Calculated properties

## Cu2Al3 [P-3m1], (0001) surface, 10.1 Å film
GGA-PBEsol results
mean density of states in a window of roughly ±0.2 eV centred on E<sub>F</sub>: 0.425 states/eV per atom

## rutile SnO2 [P42/mnm], (100) surface, 9.5 Å film
GGA-PBEsol results
electron affinity: 6.44 eV
measured: SnO2 (rutile, P42/mnm): electron affinity 4.5 eV (approximate, from conduction band minimum versus vacuum)

## CuO [P42/mmc], neutral O interstitial, 32-atom cell, O-rich
MACE-MPA-0 (machine-learned potential) results
energy of formation: 1.34 eV

## TiMo<sub>2</sub> [P2<sub>1</sub>/m, No. 11]
PET-OMat-S (machine-learned potential) results
bulk modulus B<sub>0</sub>: 189 GPa

## In<sub>3</sub>PSb<sub>2</sub>(010) slab [Imm2, No. 44], 6.7 Å film
HSE03 results
electron affinity: 4.36 eV

## B4N2PAs [P3m1]
DFT-LDA results
calculated energy gap: 0.00 eV

## B4PN3, sheet
GGA-PBE results
mean distance to the closest neighbouring atom: 1.518 Å
geometric thickness (center to center of the outermost atoms): 0.000 Å
unit-cell parameter a: 5.405 Å
N–neighbour distance averaged over the 3 closest atoms: 1.504 Å
P–neighbour distance averaged over the 3 closest atoms: 1.745 Å

## In<sub>2</sub>GaAlP<sub>4</sub> [P1, No. 1], Zn<sub>Ga</sub> defect, under -2% of biaxial strain in the (001) plane (on the ordered crystal's own axes), 1 in 4
DFT-LDA results
calculated largest energy gap near the Fermi level: 1.191 eV
calculated E<sub>gap</sub> (HOMO-LUMO): 0.000 eV
measured: undoped Al0.25Ga0.25In0.5P (alloy, F-43m): band gap 2.25 eV (disordered alloy, at direct-indirect crossover composition)

## MoPb2 [P6222], (0001) surface, 5.0 Å film
GGA-PBEsol results
WF: 3.91 eV

## Al<sub>3</sub>GaN<sub>4</sub> [P-43m, No. 215]
GW (G₀W₀@PBE) results
calculated energy gap: 4.72 eV
measured: Al0.75Ga0.25N (alloy, wurtzite, P63mc): band gap 5.25 eV (film, 300 K, deep-UV photoluminescence)

## GeSi<sub>2</sub>N<sub>4</sub> [Cc, No. 9], Va<sub>N</sub> (q = 0) defect (site 4 of 4), 28-atom cell, from the pure elements
GGA-PBE results
remark: doubtful
energy of formation: 3.93 eV

## PtAu(11-20) slab [P-6m2, No. 187], 8.3 Å film
r²SCAN results
mean distance to the closest neighbouring atom: 2.672 Å
slab thickness d between the centres of the outermost atoms: 7.178 Å
minimum distance between any two atoms: 2.584 Å